Computed values

Task: estimate the DFT-PBEsol result for TaNb7O12 in R3.
Answer: average volume per atom 13.4 Å^3/atom

Task: estimate the WC result for dolomite-type CaB2SnO6.
Answer: average volume per atom 11.0 Å^3/atom
When it is measured, the volume is 10.96 Å³/atom (diffraction).

Task: estimate the MACE-MPA-0 (machine-learned potential) result for intermetallic Mn4NiPd5Cu2 in I4/mmm.
Answer: average volume per atom 14.4 Å^3/atom

Q: What does MACE-MPA-0 (machine-learned potential) give for intermetallic ScTaAu8 in P4/m?
A: The average volume per atom is 17.8 Å^3/atom.

Q: What does SevenNet-0 (machine-learned potential) give for intermetallic BaCaMg2Bi4 in Imma?
A: The average volume per atom is 33.4 Å^3/atom.

Task: estimate the DFT-PBEsol result for intermetallic GdNiAl in P-62m.
Answer: average volume per atom 17.8 Å^3/atom

Q: What does DFT (r2SCAN) give for strontium gallium sulfide (SrGa2S4) in I422?
A: The average volume per atom is 23.8 Å^3/atom.

Q: What does DFT (r2SCAN) give for K2NiF4-type Ca2SiO4 in I4/mmm?
A: The average volume per atom is 10.6 Å^3/atom.
Experimentally, Ca2SiO4 (P21/c) has a volume of 12.38 Å³/atom (diffraction).

Task: estimate the hybrid DFT (HSE06) result for CdGaAsS in R3m.
Answer: average volume per atom 24.1 Å^3/atom

Task: estimate the DFT (r2SCAN) result for YScPd4Cu2 in Cmmm.
Answer: average volume per atom 16.1 Å^3/atom

Task: estimate the MACE-MPA-0 (machine-learned potential) result for intermetallic TaNb9 in P4/mmm.
Answer: average volume per atom 18.3 Å^3/atom

Task: estimate the SevenNet-l3i5 (machine-learned potential) result for CdKRbCsF5 in Imm2.
Answer: average volume per atom 21.4 Å^3/atom

Q: What does PET-OMat-S (machine-learned potential) give for V6PdPtSi2Ge2 in Pm?
A: The average volume per atom is 14.0 Å^3/atom.

Task: estimate the DFT-PBEsol result for intermetallic VCo5 in Cmmm (remark: doubtful).
Answer: average volume per atom 10.5 Å^3/atom

Q: What does DFT-PBEsol give for rubidium palladium oxide (Rb2PdO2) in Immm?
A: The average volume per atom is 17.5 Å^3/atom.

Task: estimate the r2SCAN+D3(BJ)-ATM result for rhodium aluminum sulfide (RhAl3S6) in R-3.
Answer: average volume per atom 17.3 Å^3/atom

Task: estimate the DFT (r2SCAN) result for zirconium nickel phosphide (Zr2NiP2) in P6_3/mmc.
Answer: average volume per atom 16.1 Å^3/atom

Task: estimate the PET-MAD-S 1.6 (machine-learned potential) result for Ti4Sb4Te3Se in C2.
Answer: average volume per atom 23.0 Å^3/atom

Task: estimate the DFT-PBEsol result for Fe3RhCo2 in P4/mmm.
Answer: average volume per atom 11.7 Å^3/atom

Q: What does PET-MAD-S 1.6 (machine-learned potential) give for potassium manganese oxide (KMnO4) in Pnma?
A: The average volume per atom is 15.7 Å^3/atom.
In experiments on it, the volume is 16.20 Å³/atom (diffraction).

Task: estimate the r2SCAN+SOC result for WMo in Fd-3m.
Answer: average volume per atom 15.8 Å^3/atom

Q: What does mBEEF give for LiSr4Ta3O12 in Im-3m?
A: The average volume per atom is 13.1 Å^3/atom.

Q: What does DFT-PBEsol give for Zn2ZrTi3O10 in Cm?
A: The average volume per atom is 11.9 Å^3/atom.

Q: What does MACE-MPA-0 (machine-learned potential) give for gadolinium manganese silicide (GdMnSi) in P4/nmm?
A: The average volume per atom is 18.9 Å^3/atom.